DFT results

As measured, GeSe (Pnma) has an electron affinity of 4.27 eV (ionisation energy less the band gap). LDA predicts that a sheet of α-GeSe (Pnma) (3 layers) has an electron affinity of 4.11 eV.
r2SCAN predicts that the CuPt-ordered InGaP<sub>2</sub> (11-20) surface (4.0 Å film) has an electron affinity of 3.58 eV.
In experiments on SnO (P4/nmm), the electron affinity is 3.8 eV (printed film about 4 nm thick, UPS). LDA gives a freestanding sheet of alpha-SnO (3 layers) an electron affinity of 4.02 eV.
r2SCAN gives the orthorhombic KNaTe (001) surface (Pnma) (13.9 Å film) an electron affinity of 1.25 eV.
LDA predicts that a substitutional Si impurity at the B site (Si<sub>B</sub>) in a sheet of BN (11.1% Si) has an electron affinity of 3.31 eV.
LDA predicts that the monoclinic GeSi<sub>2</sub>N<sub>4</sub> (010) surface (P2<sub>1</sub>/m) (4.4 Å film) has an electron affinity of 5.50 eV.
PBE predicts that the (100) surface of ZnSnO3 (C2/m) (6.3 Å film) has an electron affinity of 5.61 eV.
LDA gives the (110) surface of MgZnO2 (P4/mmm) (6.3 Å film) an electron affinity of 3.45 eV.